DFT results

Task: estimate the PBE result for CaNi5 in P6/mmm (cell parameters taken from CaZn5).
Answer: magnetic moment per atom 0.43 μB/atom

Q: What does LDA give for Mg2PdZn in P4/mmm (-2% uniaxial deformation along [110]) (remark: doubtful)?
A: The average Fermi velocity is 9.125 10⁵ m/s and the E_strain is 2.667 meV/atom.

Task: estimate the PET-OMat-S (machine-learned potential) result for β-NaFeO2-type MgSiN2 (-2% uniaxial deformation along [100]).
Answer: volume per atom 10.7 Å³/atom

Q: What does PBE0@PBE give for Rb4HCl3 in P4/mmm?
A: The calculated band gap is 5.03 eV.

Task: estimate the RPBE+D3 result for B1 MgO.
Answer: calculated band gap 4.78 eV
Experimentally, MgO (Fm-3m) has a band gap of 7.5 eV (rocksalt, direct).

Task: estimate the PW91 result for Ni2AlFe in P4/mmm.
Answer: magnetic moment per atom 0.84 μB/atom

Q: What does PBEsol give for In2Ga3As5 in C2 (-3.6% uniaxial deformation along [100])?
A: The maximum first-shell Ga–neighbour separation r_max is 2.464 angstrom and the mean transverse strain ε_trans is 1.155 %.

Q: What does optB88-vdW give for TaCrN2 in P4/mmm?
A: The average DOS within approximately ±0.2 eV of the Fermi level is 0.468 states/eV per atom, the spin polarization near the Fermi level is 4.94 % and the largest single-site spin moment (m_max) is 2.452 μ_B.

Task: estimate the r2SCAN result for BiPd in Cmc2_1 (remark: doubtful: it includes the strain energy of another functional's geometry).
Answer: ΔE_f -0.25 eV/atom

Q: What does PBEsol give for VNiSi in F-43m?
A: The lowest zone-center optical phonon frequency (negative if imaginary) is 281.8 cm⁻¹.

Q: What does PBE give for ZnSnCTe in I2_12_12_1 (+2% biaxial strain in (001), no Poisson relaxation)?
A: The E_strain is 8.147 meV/atom and the mean in-plane stress (negative in compression) is 2.834 GPa.

Q: What does optB88-vdW give for HfZrGe2O8 in Pmmm?
A: The volume per atom is 11.4 Å³/atom.

Task: estimate the GW (G₀W₀@LDA) result for BN in P-6m2 (+3% biaxial strain parallel to (0001)).
Answer: calculated smallest valence-to-conduction band gap at the same k-point 5.588 eV
Experimentally, BN (hexagonal (h-BN), P63/mmc) has a smallest direct gap of 6.45 eV (film, doped, 300 K, photocurrent excitation spectroscopy).

Q: What does PBE give for InPS4 in I-4 (+2% uniaxial deformation along [100])?
A: The conduction-band effective mass is 0.43 m_e.

Q: What does PBEsol+D3(BJ) give for GaBP2 in P-4m2 (pressurized to 20 GPa)?
A: The volume per atom is 13.5 Å³/atom.

Q: What does PBEsol give for HfNb7N8 in P2/m?
A: The volume per atom is 10.6 Å³/atom.

Task: estimate the r2SCAN result for LaIn2 in Imma.
Answer: average DOS within approximately ±0.2 eV of the Fermi level 0.710 states/eV per atom

Q: What does HSEsol give for MgMn2Te3 in P-3m1?
A: The magnetic moment per atom is 0.00 μB/atom.

Task: estimate the PBE result for ZrSiC2 in P3m1.
Answer: bulk elastic modulus 158 GPa

Task: estimate the HSE06@PBE result for RuIn3 in P42/mnm (-3% uniaxial strain along [001]).
Answer: calculated band gap 0.50 eV

Q: What does PBE+D3(BJ) give for ZnSnN2 in P-6m2?
A: The density is 5.918 g cm⁻³, the average nearest-neighbor distance is 1.994 angstrom, the unit-cell parameter a is 3.454 angstrom, the unit cell dimension c is 5.760 angstrom and the Sn-site bond length averaged over the 3 nearest neighbours is 1.994 angstrom.

Q: What does MACE-MPA-0 (machine-learned potential) give for Pb3HfNb2O9 in Cmmm (remark: without LO-TO splitting)?
A: The highest phonon wavenumber at q = 0 (without LO–TO splitting) is 634 cm⁻¹.

Q: What does PBE give for CsNaPb2F6 in R3 (remark: doubtful; without LO-TO splitting)?
A: The highest phonon wavenumber at q = 0 (without LO–TO splitting) is 367 cm⁻¹.

Q: What does r2SCAN give for Al2Nb in P6/mmm?
A: The average DOS within approximately ±0.2 eV of the Fermi level is 0.585 states/eV per atom and the average Fermi velocity is 4.379 10⁵ m/s.